Computed values

1. LaAl3O6 (C2/c, #15): HISS calculated Eg (direct) 6.708 eV
2. Al5NP3As (Imm2, #44): HSE12 calculated Eg (direct) 2.141 eV
3. KNaMoO2F4 (100) surface (P4/nmm, #129), 12.0-Å-thick slab: DFT (r2SCAN) (remark: doubtful: the cells may differ in a second way, such as a distortion that only some of them made, so their differences needn't come from the stated change) calculated Eg (direct) 3.235 eV
4. ZnIn4P4S (11-20) surface (R3m, #160), 8.2-Å-thick slab: hybrid DFT (HSE06) calculated Eg (direct) 2.006 eV
5. HfPt3S8 (C2/m): DFT (r2SCAN) calculated Eg (direct) 0.927 eV
6. Cu2HgSiS3Se (Cm, #8): MS0 calculated Eg (direct) 0.587 eV
7. CsPbCl2Br (100) surface (P4/mbm, #127), 7.7-Å-thick slab: N12-SX calculated Eg (direct) 3.751 eV [expt.: bulk CsPbCl2Br (alloy, Pnma): band gap 2.88 eV]
8. Ge2Si (P-3m1): DFT (r2SCAN) calculated Eg (direct) 0.742 eV
9. RbC (010) surface (Pnma, #62), 9.4-Å-thick slab: hybrid DFT (HSE06) calculated Eg (direct) 3.062 eV
10. KPF6 (potassium hexafluorophosphate) (R-3, #148), (11-20) slab, 7.3-Å-thick slab: GAM calculated Eg (direct) 7.531 eV
11. BeTl2GeTe4 (001) surface (I-42m, #121), 13.1-Å-thick slab: hybrid DFT (HSE06) calculated Eg (direct) 0.835 eV
12. perovskite LuGaO3 (100) surface, 8.3-Å-thick slab: HISS calculated Eg (direct) 4.851 eV
13. CdInSbSe (11-20) surface (R3m, #160), 6.7-Å-thick slab: HSEsol calculated Eg (direct) 1.645 eV
14. ScInZnSe3 (P21/m, #11): hybrid DFT (HSE06) calculated Eg (direct) 2.070 eV
15. SrCaSi (110) surface (F-43m, #216), 10.4-Å-thick slab: hybrid DFT (HSE06) calculated Eg (direct) 0.960 eV
16. RbScS2, (11-20) film, about 10 Å thick, with Cs for the outermost Rb: hybrid DFT (HSE06) calculated Eg (direct) 2.752 eV